{"formula": "ordered CoGa₀.₂Al₀.₈", "sg": "P4/mmm, tetragonal", "case": "(110) surface plane, film thickness 4.0 Å", "xc": "r²SCAN", "calculated E_g [eV]": 0.0}
{"formula": "silver metaborate", "sg": "I4̄2d, tetragonal", "case": "(110) surface plane, film thickness 8.2 Å", "xc": "revTPSS", "calculated E_g [eV]": 1.5}
{"formula": "Ag₂BaSiSe₂Te₂", "sg": "C2, monoclinic", "case": "(100) surface plane, film thickness 3.7 Å", "xc": "HISS", "calculated E_g [eV]": 2.8}
{"formula": "NbSiSb", "sg": "P4/nmm", "case": "(100) surface, 3.6 Å film", "xc": "AM05", "calculated E_g [eV]": 0.0}
{"formula": "VZr₃Te₈", "sg": "R3̄m, rhombohedral", "xc": "r²SCAN", "calculated E_g [eV]": 0.0}
{"formula": "Zn₂IrMg₂", "sg": "C2/c, monoclinic", "case": "(001) surface plane, film thickness 6.6 Å", "xc": "HSE", "calculated E_g [eV]": 0.0}
{"formula": "ordered Hf₂Ge₀.₅Si₀.₅", "sg": "P4/mcc, tetragonal", "xc": "LDA", "calculated E_g [eV]": 0.0}
{"formula": "CdMgSSe", "sg": "Pmc2₁, orthorhombic", "xc": "GW (G0W0@HSE06)", "calculated E_g [eV]": 3.6}
{"formula": "Fe₂CoSe₄", "sg": "C2/m, monoclinic", "xc": "r²SCAN", "calculated E_g [eV]": 0.0}
{"formula": "distrontium cuprate", "sg": "Immm, orthorhombic", "xc": "r²SCAN", "calculated E_g [eV]": 0.0, "experiment": "band gap = 1.5 eV (single-chain cuprate)"}
{"formula": "Te₂Se", "sg": "P6₃mc, hexagonal", "case": "two-dimensional crystal, 1-layer", "xc": "rVV10", "calculated E_g [eV]": 0.7}
{"formula": "VNbCSn", "sg": "P-6m2", "xc": "HSE", "calculated E_g [eV]": 0.0}